[PBE0] AgNCO in Cmcm, no. 63: theoretical band gap = 4.02 eV; vs experiment: optical gap 4.0 eV (optical)
[HSE06] Ta5Mo3 in Im-3m, no. 229: theoretical band gap = 0.00 eV
[vdW-DF-cx] MgGa2PbN4 in I-42m, no. 121: theoretical band gap = 0.65 eV
[HISS] InGa2BAs4 in R3m, no. 160, (0001) biaxial strain, ε = -2.4% (remark: doubtful): theoretical band gap = 0.53 eV
[B3LYP] FrCsPb2F6 in Fm-3m, no. 225, (111) biaxial strain, ε = -0.8%: theoretical band gap = 4.46 eV
[DD-r2SCANH] Ga2Al3P3Sb2 in Imm2, no. 44: theoretical band gap = 1.62 eV
[r²SCAN] Li2SrS2 in P-3m1: theoretical band gap = 3.66 eV
[HISS] antiperovskite tetramanganese nitride: theoretical band gap = 0.00 eV
[HSE06] Co2FePd5 in I4/mmm, no. 139: theoretical band gap = 0.00 eV
[HSE06] InGa6AlN8 in P-42m: theoretical band gap = 2.80 eV
[DD-RSH-CAM] SrCa2SSe2 in Immm, no. 71: theoretical band gap = 3.76 eV
[GGA-PBEsol] BiSbV2O8 in P2, +4.5% biaxial strain in the (100) plane: theoretical band gap = 2.44 eV
[HSE06] NiC2N2S2 in C2/m, no. 12: theoretical band gap = 2.76 eV; vs experiment: band gap 2.5 eV (powder, diffuse reflectance)
[rVV10] laitakarite (Bi4Se3) in R-3m, -1.5% uniaxial strain along [1-100]: theoretical band gap = 0.00 eV
[BEEF-vdW] Ga2AlAsSb2 in P3m1, no. 156, +1.5% uniaxial strain parallel to [0001]: theoretical band gap = 0.00 eV
[r²SCAN] Be2SnZn2S5 in Imm2, no. 44: theoretical band gap = 0.45 eV
[HLE17] NaScPb2O6 in R3, no. 146, (10-10) biaxial strain, ε = +1%: theoretical band gap = 1.18 eV
[LDA] HgCd2ZnTe4 in I-4, no. 82: theoretical band gap = 0.37 eV
[r²SCAN] La2InGa3Al4 in Amm2, no. 38: theoretical band gap = 0.00 eV
[HSE06] ZnCN2 (zinc carbodiimide) in R-3m, no. 166, (11-20) in-plane biaxial strain of -2.4%, no out-of-plane cell relaxation: theoretical band gap = 3.40 eV; vs experiment: unstrained ZnCN2 (I-42d): band gap 4.32 eV (indirect gap)
[M11] Rb2CdO2 in I4/mmm, no. 139: theoretical band gap = 7.79 eV
[WC] LiNbO3-type lithium metatantalate: theoretical band gap = 3.81 eV; vs experiment: band gap 4.7 eV
[HSE12] InAl3AsSb3 in R3m, no. 160: theoretical band gap = 0.66 eV
[LDA] V3Re in Cmmm, no. 65: theoretical band gap = 0.00 eV; vs experiment: V3Re (A15, Pm-3n): band gap 0 eV (a metal, no gap)